{"compound": "CuMgS2", "space_group": "R3m, No. 160", "method": "r2SCAN", "G [GPa]": 17, "Young's modulus E [GPa]": 48}
{"compound": "Ta4WSb3As", "space_group": "Cm, No. 8", "method": "r2SCAN+rVV10", "E_f [eV per atom]": -0.21}
{"compound": "Si3Se2S4", "space_group": "Fdd2, No. 43", "method": "r2SCAN+rVV10", "mean atomic volume [Å³ per atom]": 24.7}
{"compound": "InSbS3", "space_group": "P21/m", "method": "r2SCAN+rVV10", "G [GPa]": 9, "Young's modulus E [GPa]": 23}
{"compound": "MgBeTi2V2O8", "space_group": "C2221, No. 20", "method": "r2SCAN+U", "E_f [eV per atom]": -2.90}
{"compound": "Sb4SeS6", "space_group": "P2, No. 3", "method": "HSE06", "calculated VBM–CBM gap [eV]": 1.29}
{"compound": "AlTaO4", "space_group": "P2/c, No. 13", "system": "temperature: 300", "method": "Boltzmann equation in r2SCAN", "isotropic average of the lattice thermal conductivity at 300 K at the r2SCAN level [W/(m K)]": 11.3, "lattice thermal conductivity along the least conductive direction at 300 K (BTE, r2SCAN) [W/(m K)]": 8.09, "κph anisotropy ratio (max/min, 300 K, r2SCAN-BTE)": 1.68, "average phonon broadening relative to mode frequency at 300 K from the BTE with the r2SCAN functional [%]": 1.31, "off-diagonal fraction κOD/κL at 300 K (BTE, r2SCAN) [%]": 3.57, "lab value": "AlTaO4 (C2/m): thermal conductivity = 3.9 W/(m K) (polycrystal, 94.5% dense, 298 K, laser flash with DSC heat capacity)"}
{"compound": "double perovskite Sr2AlTaO6", "space_group": "Fm-3m, No. 225", "system": "temperature: 300, grain: 20", "method": "r2SCAN", "c-axis lattice thermal conductivity at 300 K from the Boltzmann transport equation with r2SCAN [W/(m K)]": 9.45}
{"compound": "hexagonal YGaO3(11-20)", "space_group": "P63cm, No. 185", "method": "r2SCAN", "specific surface energy [J/m²]": 0.89}
{"compound": "BaAgN", "space_group": "P42/mmc", "method": "r2SCAN+rVV10", "calculated VBM–CBM gap [eV]": 0.00}
{"compound": "Hf4Ta3Mo4Os", "space_group": "P4/mmm, No. 123", "method": "Eliashberg theory (on r2SCAN's linear response, with PBEsol's spin-orbit correction)", "clean-limit coherence length (r2SCAN, with any SOC correction) [nm]": 39, "electron–phonon coupling constant times mean square phonon energy [meV²]": 224, "Allen-Dynes logarithmic average frequency ωln (r2SCAN, any SOC correction included) [meV]": 13.6}
{"compound": "TiGeO4", "space_group": "Cmmm, No. 65", "method": "G0W0 from r2SCAN (with r2SCAN's spin-orbit coupling added)", "calculated lowest direct G₀W₀ quasiparticle gap including SOC [eV]": 3.20, "calculated energy difference between the lowest direct and fundamental quasiparticle gaps (G₀W₀ including spin–orbit coupling) [eV]": 0.00}